First-principles data

According to DFT (PBE), ordered LiCl<sub>0.5</sub>Br<sub>0.5</sub> (R-3m, #166) (shear strain of +0.75% between the [1-100] and [0001] directions) (remark: without LO-TO splitting) has a highest-frequency Γ mode without LO–TO splitting of 369 1/cm. According to DFT (PBE), GeMgN<sub>2</sub> (R-3m, #166) (remark: without LO-TO splitting) has a highest-frequency Γ mode without LO–TO splitting of 652 1/cm. At the PBE+D3(BJ) level, ordered Zn<sub>0.25</sub>Cd<sub>0.75</sub>Se (I-42m, #121) (uniaxial strain ε = -2.4% along [110]) (remark: without LO-TO splitting) shows a highest-frequency Γ mode without LO–TO splitting of 198 1/cm. In the lab, unstrained PbTiO3 (tetragonal, P4mm) shows a highest zone-centre phonon of 794 cm⁻¹ (single crystal, A1(LO3) mode, Raman). According to DFT (PBEsol), tetragonal PbTiO3 (P4mm) (+1% biaxial strain in the (001) plane) (remark: without LO-TO splitting) has a highest-frequency Γ mode without LO–TO splitting of 626 1/cm. At the SevenNet-0 (machine-learned potential) level, Ca2MnFeSi2 (P-4m2) (remark: without LO-TO splitting) shows a highest-frequency Γ mode without LO–TO splitting of 364 1/cm. When unstrained Te (P3121) is measured, the highest zone-centre phonon is 141.2 cm⁻¹ (powder, Raman). According to PBE+D3(BJ), t-Te (ε<sub>biax</sub> = +2% in the (0001) plane, all other strains zero) (remark: without LO-TO splitting) has a highest-frequency Γ mode without LO–TO splitting of 127 1/cm. At the PET-OMat-S (machine-learned potential) level, CoCu4O5 (P3m1) (remark: without LO-TO splitting) shows a highest-frequency Γ mode without LO–TO splitting of 458 1/cm. At the SevenNet-l3i5 (machine-learned potential) level, AsO<sub>7</sub>SbZn<sub>2</sub> (C2/m, #12) (remark: without LO-TO splitting) shows a highest-frequency Γ mode without LO–TO splitting of 860 1/cm. At the vdW-DF2 level, NaCl-type PSn (uniaxial strain ε = -4.5% along [001]) (remark: without LO-TO splitting) shows a highest-frequency Γ mode without LO–TO splitting of 157 1/cm. At the MACE-MPA-0 (machine-learned potential) level, IrRhAl (P3m1) (remark: without LO-TO splitting) shows a highest-frequency Γ mode without LO–TO splitting of 319 1/cm. In the lab, InN (F-43m) shows a highest zone-centre phonon of 457 cm⁻¹ (film, Raman scattering). At the DFT (PBEsol) level, InN (P = 3 GPa) (remark: without LO-TO splitting) shows a highest-frequency Γ mode without LO–TO splitting of 578 1/cm. Experiment gives NNaO3 (R-3c) a highest zone-centre phonon of 1384 cm⁻¹ (powder, film, micro-Raman). At the PET-OMat-S (machine-learned potential) level, nitratine (NNaO<sub>3</sub>) (remark: without LO-TO splitting) shows a highest-frequency Γ mode without LO–TO splitting of 1372 1/cm. At the DFT (PBEsol) level, TiMo3N4 (P-6m2) (remark: without LO-TO splitting) shows a highest-frequency Γ mode without LO–TO splitting of 637 1/cm. At the PET-OMat-S (machine-learned potential) level, Na2CoPbO4 (C2/m) (remark: without LO-TO splitting) shows a highest-frequency Γ mode without LO–TO splitting of 490 1/cm. At the DFT (PBE) level, CIn<sub>2</sub>Te (R3m, #160) (-1% equibiaxial strain in (0001)) (remark: without LO-TO splitting) shows a highest-frequency Γ mode without LO–TO splitting of 476 1/cm. At the DFT (PBEsol) level, Cl<sub>6</sub>Cs<sub>2</sub>PbSn (P4/mmm, #123) (remark: without LO-TO splitting) shows a highest-frequency Γ mode without LO–TO splitting of 243 1/cm.